Computed values

[PBE] Rb3As5O9 (P31m): atomic volume = 22.5 A^3/atom
[SevenNet-0 (machine-learned potential)] Sn₃STe₂ (P3̄m1), +2% strain applied along the [0001] axis: atomic volume = 30.1 A^3/atom
[PET-OMAD-S+D3(BJ) (machine-learned potential)] ordered In₀.₅Al₀.₅N (Pmn2₁): atomic volume = 12.5 A^3/atom
[vdW-DF-cx] TaMo₃S₈ (P6̄m2): atomic volume = 17.9 A^3/atom
[GFN1-xTB (tight binding)] 2H-germanium carbide, starting from the wurtzite structure: atomic volume = 12.4 A^3/atom
[PBEsol+D3] Rb₄HCl₃ (P4/mmm), under biaxial strain of -0.5% in the (100) plane: atomic volume = 33.5 A^3/atom
[PBEsol] Ba2LaAsO6 (Fm-3m): atomic volume = 14.8 A^3/atom
[PET-OMat-S (machine-learned potential)] Fe₇Ni (C2/m), -0.8% strain applied along the [100] axis: atomic volume = 11.4 A^3/atom
[SevenNet-0 (machine-learned potential)] Sr₂CrSnO₆ (Fm3̄m): atomic volume = 12.8 A^3/atom
[PBEsol] Sc₂GaAl₂Sb₅ (Imm2): atomic volume = 31.2 A^3/atom
[LDA] β-GaSe (P63/mmc), +2% biaxial strain in the (0001) plane: atomic volume = 24.3 A^3/atom; vs experiment: unstrained GaSe (P63/mmc): volume 24.13 Å³/atom (diffraction)
[PBE] Mn₃Co₄Ge₄ (Immm): atomic volume = 13.5 A^3/atom
[PET-OMAD-S (machine-learned potential)] LiPd (P-6m2): atomic volume = 13.5 A^3/atom; vs experiment: volume 13.76 Å³/atom (diffraction)
[PBEsol] MnS₂ (manganese disulfide) (Pa3̄): atomic volume = 13.4 A^3/atom
[PBE] Si₈C₇Ge (Pm), +1.2% strain applied along the [001] axis: atomic volume = 11.7 A^3/atom
[PBE] ordered W₀.₅Mo₀.₅Co₃ (P6̄m2), -2% strain applied along the [0001] axis: atomic volume = 11.4 A^3/atom